Task: estimate the r²SCANh result for Li3Y2AsP2 [R3m].
Answer: volume 18.2 Å³ per atom

Q: What does r²SCAN+rVV10 give for SrPdF6 [R-3]?
A: The volume is 14.5 Å³ per atom.

Task: estimate the r2SCAN meta-GGA result for TiFeCoGe [P4/nmm] (spin-unpolarized).
Answer: volume 11.9 Å³ per atom

Q: What does r2SCAN meta-GGA give for Cs3Ag4Te3Cl [P-6m2]?
A: The volume is 39.7 Å³ per atom.

Q: What does DFT (PBE) give for AlSiN2H [Pca21]?
A: The volume is 12.6 Å³ per atom.

Task: estimate the r²SCAN+rVV10 result for K2Cd3Te4 [Ibam].
Answer: volume 34.8 Å³ per atom

Q: What does r2SCAN meta-GGA give for RbSbS2 [R-3m]?
A: The volume is 27.6 Å³ per atom.
As measured, RbSbS2 (P1) has a volume of 29.52 Å³/atom (diffraction).

Q: What does r2SCAN meta-GGA give for LaIr4Sn12 [Im-3]?
A: The volume is 24.6 Å³ per atom.